Simulation summary

1. ordered AlSe$_{0.875}$S$_{0.125}$ in Pm, monoclinic: HSE06@PBE theoretical smallest direct gap 1.907 eV
2. Se in C2/m, monoclinic: r2SCAN+D4 volume 22.5 Å³ per atom; vs lab value: Se (P21/c): volume 28.47 Å³/atom (173 K, diffraction)
3. ordered Hf$_{0.5}$Ti$_{0.5}$Si in Pmc2$_{1}$, orthorhombic, biaxially strained by +1% in the (001) plane: DFT (PBE) longest distance from Ti to its first shell of neighbours 2.809 Å, strain normal to the (001) plane -0.849 %
4. B$_{4}$N$_{3}$As in Pmm2, orthorhombic, in the unit cell of B$_{4}$N$_{3}$P: DFT (PBE) density of states within about 0.2 eV of the Fermi level 0.034 states/eV per atom
5. Si4GeSn3 in P2, +1% uniaxial strain along [010]: vdW-DF density of states within about 0.2 eV of the Fermi level 0.021 states/eV per atom
6. AuNiBi$_{2}$ in P-3m1, trigonal: MACE-MPA-0 (machine-learned potential) shear modulus (Hill average) 26.72 GPa, Young's modulus (Hill average) 71.71 GPa, elastic constant C11 112.6 GPa, elastic constant C12 64.31 GPa, elastic constant C13 52.74 GPa, elastic constant C33 115.4 GPa
7. PtMnSTe in R3m, rhombohedral: rev-vdW-DF2 density of states within about 0.2 eV of the Fermi level 0.444 states/eV per atom, mean Fermi velocity 3.976 10⁵ m/s, spin polarisation near the Fermi level 52.08 %, largest spin moment on one atom 3.103 μB
8. SnPtS$_{4}$ in P2/m, monoclinic: MACE-MPA-0+D3(BJ) (machine-learned potential) shear modulus (Hill average) 28.48 GPa, Young's modulus (Hill average) 72.12 GPa, Poisson's ratio (Hill average) 0.266
9. PbGeP$_{2}$ in P3m1, trigonal, -3.6% equibiaxial strain in (0001), other strain components zero: PBE0 (remark: doubtful: the step to a band edge, which was taken from another method's bands, may not hold here) theoretical band gap 0.85 eV
10. Ta$_{5}$TiC$_{3}$N$_{3}$ in Imm2, orthorhombic: PET-OMat-S (machine-learned potential) lowest optical phonon at the zone centre (negative if imaginary) 128.8 cm⁻¹
11. NbWO$_{4}$ in Cmmm, orthorhombic, biaxially strained by -0.8% in the (100) plane: PET-MAD-S 1.6 (machine-learned potential) energy relative to the unstrained cell 2.645 meV/atom, mean in-plane stress, positive in tension -4.888 GPa
12. ordered Sn$_{0.125}$Si$_{0.875}$ in Pm, monoclinic, in the unit cell of GeSi$_{7}$: DFT (PBE) mean distance to the nearest neighbour 2.349 Å, mean distance from the Sn site to its 4 nearest neighbours 2.514 Å
13. 3C-SiC in F-43m, +3% biaxial strain in the (111) plane: PBE+D3 electron effective mass 0.30 electron masses; vs lab value: unstrained SiC (3C, F-43m): electron mass 0.32 m_e (conductivity)
14. Ga2Te3, sheet: DFT (PBEsol) density of states within about 0.2 eV of the Fermi level 0.455 states/eV per atom
15. Zr$_{6}$BiSb in P-6m2, hexagonal: PET-OMat-S (machine-learned potential) volume 22.6 Å³ per atom
16. Ta3WMo3 in R3m, -2.25% biaxial strain in the (0001) plane, other dimensions held: DFT (PBEsol) mean distance to the nearest neighbour 2.686 Å, shortest distance from Mo to its first shell of neighbours 2.677 Å, longest distance from Mo to its first shell of neighbours 2.767 Å